MgHg₃S₄ (R3m, no. 160)
functional: GAM
formation enthalpy: -0.23 eV atom⁻¹

Fe₅Zn₂Si (Cmmm, no. 65)
functional: r2SCAN
remark: not the ground state
electronic density of states near the Fermi level (within about 0.4 eV): 0.514 states/eV per atom
spin polarisation of the electronic states near the Fermi level: -11.96 %
largest single-site spin moment (m_max): 2.527 Bohr magnetons

ZrB₁₂ (zirconium dodecaboride) (Fm3̄m, no. 225), biaxial ε_∥ = +2%, (001) plane
functional: OFR2
volume per atom: 8.1 Å^3/atom
measured: unstrained ZrB12 (Fm-3m): volume 7.81 Å³/atom (140 K, diffraction)

Zr₄HfMoN₆ (C2/m, no. 12)
functional: r2SCAN
crystal density: 7.448 g/cm3
mean distance to the closest neighbouring atom: 2.126 Å
lattice parameter a: 12.71 Å
lattice parameter b: 3.252 Å
unit-cell edge length c: 8.208 Å
∠(a, c) of the conventional cell: 108.1 degrees